DFT results

With AM05, we obtain for WMo2Co2 (space group I4mm) a net magnetization of 0.35 μ_B/atom.
Calculations on Hf2WPd (space group P4/mmm) (under uniaxial strain of +4.5% in the [110] direction) with rev-vdW-DF2 yield a calculated band-gap energy of 0.00 eV.
With rev-vdW-DF2, we obtain for D1a Ni4W a calculated band-gap energy of 0.00 eV.
Calculations on LiTe (space group P-1) with WC yield a calculated Eg (direct) of 0.414 eV.
Calculations on ZnCd4S2Te3 (space group R3m) with HSE06 yield a V/N of 29.9 Å³ per atom.
With r2SCAN, we obtain for Cs3Na3H4F2 (space group Amm2) a V/N of 23.1 Å³ per atom.
With rev-vdW-DF2, we obtain for SrPdAuSi2 (space group I-4m2) a V/N of 19.1 Å³ per atom.
Calculations on Ba2Sr2Ag (space group P4/mmm) (on the lattice of Ba2Sr2Cu) with r2SCAN yield a resistivity ρ at 300 K of 60.7 μΩ cm.
Calculations on CoSnO3 (cobalt metastannate) (space group R-3) with LDA yield a density of states within about 0.2 eV of the Fermi energy of 0.866 states/eV per atom, a DOS spin polarization near EF of -99.87 % and a largest on-site spin moment of 2.550 μ_B.
With PBEsol, we obtain for HfIrSn (space group F-43m) a lowest zone-center optical phonon frequency (negative if imaginary) of 141.4 1/cm, an electron-phonon coupling constant λ of 0.730 and an electron mean free path (EMFP) at 300 K of 2.124 nm.
With PBEsol, we obtain for TiAuGa (space group F-43m) a Voigt-Reuss-Hill Poisson ratio ν_VRH of 0.335, a polycrystalline longitudinal elastic wave velocity vl of 4.567 km/s, a polycrystalline transverse sound velocity of 2.275 km/s and a Debye temperature ΘD from the average sound velocity of 289.1 K.
Calculations on LiHfPtIn (space group F-43m) with PET-OMAD-S (machine-learned potential) (remark: without LO-TO splitting) yield a highest phonon wavenumber at q = 0 (without LO–TO splitting) of 372 1/cm.
With PBEsol, we obtain for GeCu2O4 (space group Fddd) (biaxial ε∥ = -1%, (110) plane) (remark: doubtful: it relaxed to a cell whose proportions differ from the given one's by over 8%; without LO-TO splitting) a highest phonon wavenumber at q = 0 (without LO–TO splitting) of 730 1/cm.
With r2SCAN, we obtain for Ta2RhNiCu2Al2 (space group P-4m2) a 300 K lattice-scattering resistivity in the basal plane of 46.99 μΩ cm, a phonon-limited resistivity along the c axis at 300 K of 53.65 μΩ cm, an electron-phonon coupling constant λ of 0.402 and an electron mean free path (EMFP) at 300 K of 4.668 nm.
With HSE06, we obtain for ScIn2AlO6 (space group C2/m) a calculated band-gap energy of 3.23 eV.
With PET-MAD-S 1.6 (machine-learned potential), we obtain for K2CdSnBi2 (space group P3m1) a Voigt–Reuss–Hill shear modulus of 8.81 GPa, an isotropic Young's modulus in the Voigt–Reuss–Hill (VRH) scheme of 22.72 GPa, an elastic tensor component C11 of 39.61 GPa, an elastic tensor component C12 of 15.04 GPa, an elastic tensor component C13 of 7.73 GPa and an elastic tensor component C33 of 27.24 GPa.
With r2SCAN, we obtain for CdHgZn6Te8 (space group P3m1) (remark: without LO-TO splitting) a highest phonon wavenumber at q = 0 (without LO–TO splitting) of 198 1/cm.
Calculations on SrZnInGa2 (space group Imm2) with PET-OMAD-S (machine-learned potential) yield a Voigt–Reuss–Hill shear modulus of 28.51 GPa, an isotropic Young's modulus in the Voigt–Reuss–Hill (VRH) scheme of 71.90 GPa, a Voigt-Reuss-Hill Poisson ratio ν_VRH of 0.261, a polycrystalline longitudinal elastic wave velocity vl of 3.753 km/s, a polycrystalline transverse sound velocity of 2.135 km/s and a Debye temperature ΘD from the average sound velocity of 253.6 K.
With vdW-DF2, we obtain for In2TeS4 (space group C2/m) an effective mass of electrons of 0.37 m₀.
Calculations on Cs2SN2 (space group R-3m) with BEEF-vdW yield a calculated Eg (direct) of 1.104 eV.
With M06-SX, we obtain for ScTa5 (space group P-62m) a density of states within about 0.2 eV of the Fermi energy of 0.516 states/eV per atom.
Calculations on TlScF6 (space group R-3) (at a pressure of 5 GPa) with PBEsol yield a calculated band-gap energy of 3.93 eV.
Calculations on Cs2AgTlCl2F4 (space group I4/mmm) with r²SCANh yield a calculated band-gap energy of 2.06 eV.
With r2SCAN, we obtain for SrVNO2 (space group Ima2) a directionally averaged hole effective mass (harmonic mean) of 1.297 m₀.
Calculations on MgZnSSe (space group Pmm2) (at a pressure of 2 GPa) with PBEsol yield a V/N of 21.8 Å³ per atom.
Calculations on H2InCl5 (space group P1) with rVV10 yield an effective mass of electrons of 0.70 m₀.
With HSE06, we obtain for AlGa3O6 (space group Pc) a calculated band-gap energy of 4.87 eV. Experiment gives Al0.5Ga1.5O3 (alloy, monoclinic beta, C2/m) a band gap of 5.15 eV (film, XPS energy loss onset).
Calculations on WMo3Ru4 (space group P-6m2) with OFR2 yield a calculated band-gap energy of 0.00 eV.
With HSE06, we obtain for Cs2PdF6 (space group P-3m1) (at a pressure of 5 GPa) a calculated band-gap energy of 4.32 eV.
Calculations on CsC2O2 (space group C2/m) with HLE16 yield a calculated Eg (direct) of 3.174 eV.
Calculations on In2ZnGeN4 (space group Pm) with MACE-MPA-0 (machine-learned potential) yield a ΔEf of -0.01 eV/atom.
With HISS, we obtain for SrMgS2O8 (space group R-3) (biaxial ε∥ = -1.5%, (0001) plane) a lowest zone-center optical phonon frequency (negative if imaginary) of 91.61 1/cm.